Calculated properties

r2SCAN+D3(BJ) predicts that In2NAs in Pmc21 has a density of states within about 0.4 eV of the Fermi level of 0.051 states/eV per atom.

GGA-PBE gives MgZnHf2O6 in R3 a calculated band gap of 4.14 eV.

GGA-PBEsol predicts that a substitutional N impurity at the C site in Si3C2Ge in I-4m2 (1-in-10 replacement) has a lattice constant c of 14.71 Å, a mean distance from the doped site to its 4 nearest neighbours of 1.943 Å and a change in volume per atom of -0.149 %.

GGA-PBEsol predicts that a substitutional Mg impurity at the Zn site in ZnCoO3 in R-3 (1-in-8 replacement) has a lattice constant a of 4.887 Å, a lattice constant c of 13.52 Å, a mean distance from the doped site to its 3 nearest neighbours of 2.012 Å and a change in volume per atom of 0.001 %.

AM05 gives a (100) film of WTa (thickness ~8 Å, Nb replacing the outermost Ta atoms) a density of states within about 0.2 eV of the Fermi level of 1.063 states/eV per atom.

GGA-PBE predicts that TiTaCAl in R3m has a volume of 14.3 Å³ per atom.

GGA-PBE gives the FeNi3(100) surface in Pmmn (film thickness 6.1 Å) a surface energy of 1.97 J/m².

MACE-MPA-0 (machine-learned potential) gives Cs3RbCl4 in Im-3m a transverse speed of sound in a polycrystal of 1.544 km/s and an elastic Debye temperature of 155.4 K.

HSEsol predicts that a neutral Al vacancy (site 1 of 3) in GaAl3O6 in Cm (30-atom supercell) has a calculated widest gap near the Fermi level of 3.754 eV, a calculated gap between filled and empty levels of 1.558 eV, a net spin moment of the cell of 3 μB and a largest spin moment on one atom of 0.687 μB. As measured, GaAl3O6 (alloy, R-3c) has a band gap of 7.88 eV (film, XPS energy-loss onset).

GGA-PBEsol gives Ba4Sr in I4/m a volume of 56.8 Å³ per atom.

GLLB-SC gives lead selenide in Cmcm (remark: doubtful) a hole mass (harmonic mean over directions) of 0.222 m_e. When PbSe (halite, Fm-3m) is measured, the hole mass is 0.34 m_e.

GGA-PBE predicts that the ZnPd4Mn(010) surface in P21/m (film thickness 4.1 Å) (remark: not the ground state) has a work function of 4.70 eV.